Calculated properties

| Compound | Space group | System | expt. | Method | Remark | Result |
|---|---|---|---|---|---|---|
| Mn5Fe2Ni7 | P4/mmm | +3.6% biaxial strain in the (001) plane | - | MEAM (force field) | - | E_strain 8.829 meV per atom; average in-plane normal stress (+ tensile, − compressive) 3.463 GPa |
| FeMnNi9Pt | P4mm, tetragonal | under biaxial strain of -2.4% in the (001) plane | - | SevenNet-l3i5 (machine-learned potential) | - | E_strain 10.15 meV per atom; average in-plane normal stress (+ tensile, − compressive) -6.206 GPa |
| Cr2Si3Y2 | C2/m, monoclinic | - | - | r2SCAN | - | mean atomic volume 19 Å^3/atom |
| Co6MnV | P-6m2, hexagonal | - | - | PET-OMat-S (machine-learned potential) | without LO-TO splitting | highest phonon wavenumber at q = 0 (without LO–TO splitting) 298 cm^-1 |
| CaI6Sr2 | C2/m, monoclinic | - | - | r2SCAN+D3(BJ) | - | directionally averaged hole effective mass (harmonic mean) 0.800 m_e |
| Al2S4Te | C2/m, monoclinic | shear strain of +4.5% between the [010] and [100] directions | - | LDA | - | directionally averaged hole effective mass (harmonic mean) 0.996 m_e |
| layered LiNiO2 | - | at a pressure of 4 GPa | - | r2SCAN | - | magnetic moment 0.2 μ_B/atom |
| Cs4K2SbP | P-6m2 | - | - | r2SCAN | - | mean atomic volume 47 Å^3/atom |
| Re4Se3Te5 | Cm, monoclinic | - | - | r2SCAN+rVV10 | - | mean density of states in a window of roughly ±0.4 eV centred on E_F 0.317 states/eV per atom |
| C6H28N6S6Si2 | P-1, triclinic | - | - | MACE-MPA-0 (machine-learned potential) | - | bulk modulus 17 GPa |
| Cl3Si | R-3, rhombohedral | - | - | TASK | - | electron effective mass m* 2.49 m_e |
| CaMgRb2Sb2 | P-4m2, tetragonal | ε_[001] = +0.5%, uniaxial | - | HSE06 | - | calculated E_g 1.8 eV |
| BC2Ni3Sc6Zn3 | C2/m, monoclinic | - | - | r2SCAN | - | Ni-site bond length averaged over the 2 nearest neighbours 1.851 Å |
| InPd6Sn2 | C2/m, monoclinic | - | - | AM05 | - | calculated E_g 0.0 eV |
| beta-oxygen (O) | - | - | - | HSE06+D3 | doubtful: two programs disagree under rVV10 | mean atomic volume 19 Å^3/atom |
| scheelite-type SrMoO4 | I41/a | - | - | r2SCAN+rVV10 | doubtful | directionally averaged hole effective mass (harmonic mean) 2.460 m_e |
| Co3Cu5Ti8 | P4mm, tetragonal | - | - | HSE06 | - | mean density of states in a window of roughly ±0.4 eV centred on E_F 0.455 states/eV per atom; spin polarization near the Fermi level 1.68 %; maximum atom-resolved spin moment 1.945 μ_B |
| Bi4Pb4Se5Te5 | Pm, monoclinic | - | - | GFN1-xTB (tight binding) | - | mean atomic volume 28 Å^3/atom |
| N2OZr2 | I4/mmm, tetragonal | under biaxial strain of +2% in the (100) plane | - | PET-OMat-S (machine-learned potential) | - | mean atomic volume 18 Å^3/atom |
| PdIn | Pm-3m | - | - | HSE06 | - | mean atomic volume 18 Å^3/atom |
| Au3SnSr4 | Pmm2, orthorhombic | - | - | PBEsol | - | heat of formation -0.7 eV/atom |
| Y2ScGaN4 | Pmmm | - | - | PET-MAD-S 1.6 (machine-learned potential) | - | heat of formation -1.4 eV/atom |
| Mo3Nb | Immm, orthorhombic | - | - | MACE-MPA-0 (machine-learned potential) | without LO-TO splitting | highest phonon wavenumber at q = 0 (without LO–TO splitting) 264 cm^-1 |
| wurtzite-stannite CdCu2GeS4 | - | ε_[001] = +0.8%, uniaxial | unstrained CdCu2GeS4 (Pmn21): volume 19.85 Å³/atom (diffraction) | PBEsol | - | mean atomic volume 19 Å^3/atom |